With r²SCAN, we obtain for Ga3Fe2N5 (space group Imm2) (temperature: 300) (remark: without scattering by spins) a lattice thermal conductivity along the most conductive direction at 300 K (BTE, r2SCAN) of 121.75 W/mK, a mean κ_lat at 300 K with no phonon–isotope scattering (r2SCAN phonon BTE) of 109.85 W/mK, an aa component of the lattice thermal conductivity tensor at 300 K (BTE with r2SCAN force constants) of 121.75 W/mK, a lattice contribution to the thermal conductivity along b at 300 K (Boltzmann transport, r2SCAN meta-GGA) of 77.98 W/mK and a c-axis κ_lat at 300 K from first-principles Boltzmann transport (r²SCAN) of 104.24 W/mK. Calculations on CdBeGe2P4 (space group I-4) with r²SCAN yield a lattice thermal conductivity along the most conductive direction at 300 K (BTE, r2SCAN) of 21.45 W/mK. With r²SCAN, we obtain for Al4Ge3O12 (space group C2/m) (temperature: 300) a lattice thermal conductivity along the most conductive direction at 300 K (BTE, r2SCAN) of 38.04 W/mK, a mean κ_lat at 300 K with no phonon–isotope scattering (r2SCAN phonon BTE) of 24.52 W/mK, a r2SCAN BTE 4ph share of heat-carrying phonon scattering at T = 300 K of 2.3 %, a r2SCAN BTE mean free path Λ_50 at 50% thermal conductivity accumulation at 300 K of 64.1 nm, an aa component of the lattice thermal conductivity tensor at 300 K (BTE with r2SCAN force constants) of 17.37 W/mK and a lattice contribution to the thermal conductivity along b at 300 K (Boltzmann transport, r2SCAN meta-GGA) of 38.04 W/mK. With r²SCAN, we obtain for Pt4AsS7 (space group P2/m) (temperature: 300) a lattice thermal conductivity along the most conductive direction at 300 K (BTE, r2SCAN) of 78.20 W/mK, a mean κ_lat at 300 K with no phonon–isotope scattering (r2SCAN phonon BTE) of 39.92 W/mK, a r2SCAN BTE 4ph share of heat-carrying phonon scattering at T = 300 K of 5.1 %, a r2SCAN BTE mean free path Λ_50 at 50% thermal conductivity accumulation at 300 K of 169.8 nm, an aa component of the lattice thermal conductivity tensor at 300 K (BTE with r2SCAN force constants) of 31.14 W/mK and a lattice contribution to the thermal conductivity along b at 300 K (Boltzmann transport, r2SCAN meta-GGA) of 78.20 W/mK. With r²SCAN, we obtain for Cs8AuIn8Ga3 (space group R-3c) (temperature: 300) a lattice thermal conductivity along the most conductive direction at 300 K (BTE, r2SCAN) of 0.23 W/mK, a mean κ_lat at 300 K with no phonon–isotope scattering (r2SCAN phonon BTE) of 0.23 W/mK, a r2SCAN BTE 4ph share of heat-carrying phonon scattering at T = 300 K of 12.0 %, a r2SCAN BTE mean free path Λ_50 at 50% thermal conductivity accumulation at 300 K of 18.6 nm, an aa component of the lattice thermal conductivity tensor at 300 K (BTE with r2SCAN force constants) of 0.23 W/mK and a lattice contribution to the thermal conductivity along b at 300 K (Boltzmann transport, r2SCAN meta-GGA) of 0.23 W/mK. Calculations on Ta6Mg3O11 (space group P-3m1) (temperature: 300) with r²SCAN yield a lattice thermal conductivity along the most conductive direction at 300 K (BTE, r2SCAN) of 19.12 W/mK, a mean κ_lat at 300 K with no phonon–isotope scattering (r2SCAN phonon BTE) of 17.55 W/mK, a r2SCAN BTE 4ph share of heat-carrying phonon scattering at T = 300 K of 1.5 %, a r2SCAN BTE mean free path Λ_50 at 50% thermal conductivity accumulation at 300 K of 148.5 nm, an aa component of the lattice thermal conductivity tensor at 300 K (BTE with r2SCAN force constants) of 19.12 W/mK and a lattice contribution to the thermal conductivity along b at 300 K (Boltzmann transport, r2SCAN meta-GGA) of 19.12 W/mK. Calculations on CaPt3O6 (space group Immm) with r²SCAN yield a lattice thermal conductivity along the most conductive direction at 300 K (BTE, r2SCAN) of 12.94 W/mK and a ratio of lattice thermal conductivity to coefficient of linear thermal expansion at 300 K (r2SCAN) of 1.61 MW/m. With r²SCAN, we obtain for W2AlLiSi3N8 (space group P63/mmc) a lattice thermal conductivity along the most conductive direction at 300 K (BTE, r2SCAN) of 97.76 W/mK. With r²SCAN, we obtain for Mg2SiO4 (space group Fd-3m) (temperature: 300) a lattice thermal conductivity along the most conductive direction at 300 K (BTE, r2SCAN) of 33.18 W/mK, a mean κ_lat at 300 K with no phonon–isotope scattering (r2SCAN phonon BTE) of 34.44 W/mK, a r2SCAN BTE 4ph share of heat-carrying phonon scattering at T = 300 K of 3.0 %, a r2SCAN BTE mean free path Λ_50 at 50% thermal conductivity accumulation at 300 K of 61.4 nm, an aa component of the lattice thermal conductivity tensor at 300 K (BTE with r2SCAN force constants) of 33.18 W/mK and a lattice contribution to the thermal conductivity along b at 300 K (Boltzmann transport, r2SCAN meta-GGA) of 33.18 W/mK. When Mg2SiO4 (forsterite, Pnma) is measured, the thermal conductivity is 5.03 W/(m K) (293 K). With r²SCAN, we obtain for K7GeO8P (space group P21) (temperature: 300) a lattice thermal conductivity along the most conductive direction at 300 K (BTE, r2SCAN) of 0.80 W/mK, a mean κ_lat at 300 K with no phonon–isotope scattering (r2SCAN phonon BTE) of 0.76 W/mK, a r2SCAN BTE 4ph share of heat-carrying phonon scattering at T = 300 K of 12.7 %, a r2SCAN BTE mean free path Λ_50 at 50% thermal conductivity accumulation at 300 K of 8.0 nm, an aa component of the lattice thermal conductivity tensor at 300 K (BTE with r2SCAN force constants) of 0.72 W/mK and a lattice contribution to the thermal conductivity along b at 300 K (Boltzmann transport, r2SCAN meta-GGA) of 0.75 W/mK. Calculations on SnNi2Sc2Te (space group P-4m2) (temperature: 300) with r2SCAN+rVV10 yield a lattice thermal conductivity along the most conductive direction at 300 K (BTE, r2SCAN) of 11.65 W/mK, a mean κ_lat at 300 K with no phonon–isotope scattering (r2SCAN phonon BTE) of 12.09 W/mK, a r2SCAN BTE 4ph share of heat-carrying phonon scattering at T = 300 K of 4.3 %, a r2SCAN BTE mean free path Λ_50 at 50% thermal conductivity accumulation at 300 K of 44.3 nm, an aa component of the lattice thermal conductivity tensor at 300 K (BTE with r2SCAN force constants) of 11.45 W/mK and a lattice contribution to the thermal conductivity along b at 300 K (Boltzmann transport, r2SCAN meta-GGA) of 11.45 W/mK. With r²SCAN, we obtain for Zn2MgO3 (space group Cmc21) (temperature: 300) a lattice thermal conductivity along the most conductive direction at 300 K (BTE, r2SCAN) of 29.88 W/mK, a mean κ_lat at 300 K with no phonon–isotope scattering (r2SCAN phonon BTE) of 27.82 W/mK, a r2SCAN BTE 4ph share of heat-carrying phonon scattering at T = 300 K of 6.8 %, a r2SCAN BTE mean free path Λ_50 at 50% thermal conductivity accumulation at 300 K of 132.6 nm, an aa component of the lattice thermal conductivity tensor at 300 K (BTE with r2SCAN force constants) of 24.02 W/mK and a lattice contribution to the thermal conductivity along b at 300 K (Boltzmann transport, r2SCAN meta-GGA) of 24.64 W/mK. With r²SCAN, we obtain for GaAgTeS (space group Cc) (temperature: 300) a lattice thermal conductivity along the most conductive direction at 300 K (BTE, r2SCAN) of 1.29 W/mK, a mean κ_lat at 300 K with no phonon–isotope scattering (r2SCAN phonon BTE) of 1.06 W/mK, a r2SCAN BTE 4ph share of heat-carrying phonon scattering at T = 300 K of 21.4 %, a r2SCAN BTE mean free path Λ_50 at 50% thermal conductivity accumulation at 300 K of 43.9 nm, an aa component of the lattice thermal conductivity tensor at 300 K (BTE with r2SCAN force constants) of 1.11 W/mK and a lattice contribution to the thermal conductivity along b at 300 K (Boltzmann transport, r2SCAN meta-GGA) of 0.95 W/mK. With r²SCAN, we obtain for Cu3GeO4 (space group P2/m) (temperature: 300) (remark: without scattering by spins) a lattice thermal conductivity along the most conductive direction at 300 K (BTE, r2SCAN) of 16.79 W/mK, a mean κ_lat at 300 K with no phonon–isotope scattering (r2SCAN phonon BTE) of 12.50 W/mK, an aa component of the lattice thermal conductivity tensor at 300 K (BTE with r2SCAN force constants) of 6.11 W/mK, a lattice contribution to the thermal conductivity along b at 300 K (Boltzmann transport, r2SCAN meta-GGA) of 13.63 W/mK and a c-axis κ_lat at 300 K from first-principles Boltzmann transport (r²SCAN) of 15.93 W/mK. Calculations on In4AsP3 (space group P-43m) (temperature: 300) with r2SCAN+rVV10 yield a lattice thermal conductivity along the most conductive direction at 300 K (BTE, r2SCAN) of 40.76 W/mK, a mean κ_lat at 300 K with no phonon–isotope scattering (r2SCAN phonon BTE) of 40.92 W/mK, a r2SCAN BTE 4ph share of heat-carrying phonon scattering at T = 300 K of 29.8 %, a r2SCAN BTE mean free path Λ_50 at 50% thermal conductivity accumulation at 300 K of 755.4 nm, an aa component of the lattice thermal conductivity tensor at 300 K (BTE with r2SCAN force constants) of 40.76 W/mK and a lattice contribution to the thermal conductivity along b at 300 K (Boltzmann transport, r2SCAN meta-GGA) of 40.76 W/mK. With r2SCAN+rVV10, we obtain for Cs2RbAg2GaS4 (space group P21/c) (temperature: 300) a lattice thermal conductivity along the most conductive direction at 300 K (BTE, r2SCAN) of 0.36 W/mK, a mean κ_lat at 300 K with no phonon–isotope scattering (r2SCAN phonon BTE) of 0.34 W/mK, a r2SCAN BTE 4ph share of heat-carrying phonon scattering at T = 300 K of 23.0 %, a r2SCAN BTE mean free path Λ_50 at 50% thermal conductivity accumulation at 300 K of 9.9 nm, an aa component of the lattice thermal conductivity tensor at 300 K (BTE with r2SCAN force constants) of 0.32 W/mK and a lattice contribution to the thermal conductivity along b at 300 K (Boltzmann transport, r2SCAN meta-GGA) of 0.36 W/mK. Calculations on HfCoAs (space group F-43m) (temperature: 300) with r²SCAN yield a lattice thermal conductivity along the most conductive direction at 300 K (BTE, r2SCAN) of 20.22 W/mK, a mean κ_lat at 300 K with no phonon–isotope scattering (r2SCAN phonon BTE) of 20.35 W/mK, a r2SCAN BTE 4ph share of heat-carrying phonon scattering at T = 300 K of 4.1 %, a r2SCAN BTE mean free path Λ_50 at 50% thermal conductivity accumulation at 300 K of 97.8 nm, an aa component of the lattice thermal conductivity tensor at 300 K (BTE with r2SCAN force constants) of 20.22 W/mK and a lattice contribution to the thermal conductivity along b at 300 K (Boltzmann transport, r2SCAN meta-GGA) of 20.22 W/mK. With r2SCAN+rVV10, we obtain for stannite-type GaZn2CuSe4 (temperature: 300) a lattice thermal conductivity along the most conductive direction at 300 K (BTE, r2SCAN) of 10.41 W/mK, a mean κ_lat at 300 K with no phonon–isotope scattering (r2SCAN phonon BTE) of 10.19 W/mK, a r2SCAN BTE 4ph share of heat-carrying phonon scattering at T = 300 K of 14.2 %, a r2SCAN BTE mean free path Λ_50 at 50% thermal conductivity accumulation at 300 K of 161.6 nm, an aa component of the lattice thermal conductivity tensor at 300 K (BTE with r2SCAN force constants) of 9.80 W/mK and a lattice contribution to the thermal conductivity along b at 300 K (Boltzmann transport, r2SCAN meta-GGA) of 9.80 W/mK. With r²SCAN, we obtain for BSb (space group P63mc) (temperature: 300) a lattice thermal conductivity along the most conductive direction at 300 K (BTE, r2SCAN) of 331.00 W/mK, a mean κ_lat at 300 K with no phonon–isotope scattering (r2SCAN phonon BTE) of 583.92 W/mK, a r2SCAN BTE 4ph share of heat-carrying phonon scattering at T = 300 K of 11.8 %, a r2SCAN BTE mean free path Λ_50 at 50% thermal conductivity accumulation at 300 K of 484.2 nm, an aa component of the lattice thermal conductivity tensor at 300 K (BTE with r2SCAN force constants) of 331.00 W/mK and a lattice contribution to the thermal conductivity along b at 300 K (Boltzmann transport, r2SCAN meta-GGA) of 331.00 W/mK. Calculations on Al2MgSiAs4 (space group I-4) (temperature: 300) with r2SCAN+rVV10 yield a lattice thermal conductivity along the most conductive direction at 300 K (BTE, r2SCAN) of 35.60 W/mK, a mean κ_lat at 300 K with no phonon–isotope scattering (r2SCAN phonon BTE) of 34.25 W/mK, a r2SCAN BTE 4ph share of heat-carrying phonon scattering at T = 300 K of 11.7 %, a r2SCAN BTE mean free path Λ_50 at 50% thermal conductivity accumulation at 300 K of 312.3 nm, an aa component of the lattice thermal conductivity tensor at 300 K (BTE with r2SCAN force constants) of 35.60 W/mK and a lattice contribution to the thermal conductivity along b at 300 K (Boltzmann transport, r2SCAN meta-GGA) of 35.60 W/mK. Calculations on ilmenite-type ZnSiO3 with r²SCAN yield a lattice thermal conductivity along the most conductive direction at 300 K (BTE, r2SCAN) of 14.60 W/mK and an increase in κ_L from natural abundance to isotopically pure at 300 K in r2SCAN of 2.4 %. With r²SCAN, we obtain for Pt3PdSe4 (space group P42/m) (temperature: 300) a lattice thermal conductivity along the most conductive direction at 300 K (BTE, r2SCAN) of 14.54 W/mK, a mean κ_lat at 300 K with no phonon–isotope scattering (r2SCAN phonon BTE) of 13.90 W/mK, a 4-phonon to total scattering rate ratio τ_4ph⁻¹/τ_tot⁻¹ for heat-carrying modes at 300 K (r2SCAN) of 11 %, a r2SCAN BTE mean free path Λ_50 at 50% thermal conductivity accumulation at 300 K of 179.8 nm, an aa component of the lattice thermal conductivity tensor at 300 K (BTE with r2SCAN force constants) of 14.54 W/mK and a lattice contribution to the thermal conductivity along b at 300 K (Boltzmann transport, r2SCAN meta-GGA) of 14.54 W/mK. Calculations on Zn2AuInTe4 (space group I-4) (temperature: 300) with r2SCAN+rVV10 yield a lattice thermal conductivity along the most conductive direction at 300 K (BTE, r2SCAN) of 1.12 W/mK, a mean κ_lat at 300 K with no phonon–isotope scattering (r2SCAN phonon BTE) of 1.05 W/mK, a r2SCAN BTE 4ph share of heat-carrying phonon scattering at T = 300 K of 32.2 %, a r2SCAN BTE mean free path Λ_50 at 50% thermal conductivity accumulation at 300 K of 14.3 nm, an aa component of the lattice thermal conductivity tensor at 300 K (BTE with r2SCAN force constants) of 1.12 W/mK and a lattice contribution to the thermal conductivity along b at 300 K (Boltzmann transport, r2SCAN meta-GGA) of 1.12 W/mK. Calculations on PtS2 (space group Fd-3m) (temperature: 300) with r²SCAN yield a lattice thermal conductivity along the most conductive direction at 300 K (BTE, r2SCAN) of 41.51 W/mK, a mean κ_lat at 300 K with no phonon–isotope scattering (r2SCAN phonon BTE) of 42.33 W/mK, a r2SCAN BTE 4ph share of heat-carrying phonon scattering at T = 300 K of 4.4 %, a r2SCAN BTE mean free path Λ_50 at 50% thermal conductivity accumulation at 300 K of 357.6 nm, an aa component of the lattice thermal conductivity tensor at 300 K (BTE with r2SCAN force constants) of 41.51 W/mK and a lattice contribution to the thermal conductivity along b at 300 K (Boltzmann transport, r2SCAN meta-GGA) of 41.51 W/mK. Measurements on PtS2 (P-3m1) find a thermal conductivity of 85.6 W/(m K) (film, 4 nm, in the basal plane, 295 K, optothermal Raman).